Simulation summary

## monoclinic GaZn2AgS4 [#5]
HSE06 hybrid DFT results
total energy with respect to the I-42m-ordered phase: 12.56 meV/atom

## orthorhombic Cd3BeSeTe3 [#38]
HSE06 hybrid DFT results
average volume per atom: 30.2 Å3/atom

## MnCoNi2 [Pmmm], +1.5% biaxial strain in the (001) plane, other dimensions held
r²SCAN+rVV10 results
calculated band-gap energy: 0.00 eV

## NbMoS4 [P-3m1]
r2SCAN meta-GGA results
calculated band-gap energy: 0.00 eV

## D023 Pd3Mn [#139]
HSE06 hybrid DFT results
remark: not the ground state; doubtful: it includes the strain energy of another functional's geometry
heat of formation: -0.50 eV atom⁻¹

## Ti4PtS10 [C2/m], on the lattice of Sn4PtS10
rev-vdW-DF2 results
calculated minimum direct band gap: 0.455 eV

## rhombohedral CuCo3Ru [#160]
DFT (PBEsol) results
heat of formation: 0.17 eV atom⁻¹

## MoPdS4 [P21/c], on the lattice of MoPdSe4
r2SCAN meta-GGA results
average distance from each atom to its closest neighbor: 2.343 Å
average distance from the S site to its 4 nearest neighbors: 2.567 Å

## monoclinic BiCdO2F [#11]
HSE06+D3 results
calculated band-gap energy: 3.89 eV

## monoclinic Au2InSb [#11], ordered, space group P21/m, 40% unlike pairs
r2SCAN meta-GGA results
density ρ: 11.88 g cm⁻³
average distance from each atom to its closest neighbor: 2.777 Å

## LiO2I [P42/ncm]
rev-vdW-DF2 results
average volume per atom: 14.0 Å3/atom

## tetragonal Ti2FeSi2 [#127], (100) biaxial strain, ε = +1.5%
BEEF-vdW results
N(E) within ~0.2 eV of EF: 0.594 states/eV per atom
spin polarization ratio near the Fermi energy: -9.00 %
largest atomic spin magnetic moment: 1.012 μB

## rhombohedral CrP2Se6 [#146], (0001) biaxial strain, ε = +1.5%
PBEsol+DMFT results
calculated band-gap energy: 0.00 eV

## tetragonal CoPtSr2Si2 [#115], +1.6% biaxial strain parallel to (001), zero out-of-plane strain
r2SCAN meta-GGA results
average distance from each atom to its closest neighbor: 2.650 Å
smallest first-neighbour distance of strontium: 3.203 Å
longest Sr bond length in the first coordination shell: 3.408 Å

## tetragonal AgIn4Ni [#123], +1.5% biaxial strain parallel to (001), zero out-of-plane strain
r2SCAN meta-GGA results
calculated band-gap energy: 0.00 eV

## tetragonal AlNa3F6 [#139]
MS-PBEl results
average volume per atom: 15.1 Å3/atom
measured: AlNa3F6 (P21/c): volume = 11.75 Å³/atom (diffraction)

## Li3MgV2Pd18 [I4mm]
r2SCAN meta-GGA results
density ρ: 9.800 g cm⁻³
average distance from each atom to its closest neighbor: 2.717 Å
unit cell dimension a: 5.486 Å
c-axis length: 23.22 Å
average distance from the V site to its 12 nearest neighbors: 2.724 Å

## tetragonal AlCuAg2Se4 [#82], under uniaxial strain of +3.6% in the [001] direction
mTASK results
calculated band-gap energy: 0.00 eV

## monoclinic ZrNbN2 [#12]
PET-OMat-S (machine-learned potential) results
heat of formation: -1.38 eV atom⁻¹

## rhombohedral Ni2Mn3CoFe2 [#160], fixed Fe2CoPd3Ni2 cell
DFT (PBEsol) results
remark: doubtful
calculated band-gap energy: 0.00 eV

## trigonal PbSi9C2 [#156]
r2SCAN meta-GGA results
N(E) within ~0.4 eV of EF: 0.142 states/eV per atom

## tetragonal AlAg4Sc5 [#123]
r2SCAN meta-GGA results
average volume per atom: 19.8 Å3/atom

## WMo3S7Te [Pm]
GFN1-xTB (tight binding) results
remark: doubtful: it relaxed to a cell whose proportions differ from the given one's by over 8%
average volume per atom: 17.9 Å3/atom

## monoclinic C2P2O6S2 [#15], at p = 6 GPa
HLE17 results
remark: doubtful
effective mass of electrons: 1.69 m_0

## tetragonal AlPt12Si3 [#123]
DFT (PBEsol) results
N(E) within ~0.4 eV of EF: 0.387 states/eV per atom

## rhombohedral ZrNa2SO6 [#148]
MACE-MPA-0 (machine-learned potential) results
average volume per atom: 10.7 Å3/atom

## monoclinic Sc3S4 [#12]
PET-OMat-S (machine-learned potential) results
heat of formation: -1.95 eV atom⁻¹

## cubic PbTi3 [#221]
r2SCAN meta-GGA results
imaginary part of the refractive index at 193 nm: 2.625

## rhombohedral ordered AlP0.5As0.5 [#166]
DFT (PBEsol) results
hole effective mass (harmonic mean over directions): 0.239 m_0
GH: 38.27 GPa
E_VRH: 97.41 GPa
C11: 128.5 GPa
C12: 44.95 GPa

## rhombohedral AlLuB2O6 [#148]
DD-r²SCANH results
calculated band-gap energy: 9.37 eV

## Ca2Co3As4 [P4mm]
LAK results
net magnetization: 0.35 μ_B/atom

## Nb2W2S5Se3 [P3m1], at 3 GPa
DFT-LDA results
N(E) within ~0.4 eV of EF: 0.453 states/eV per atom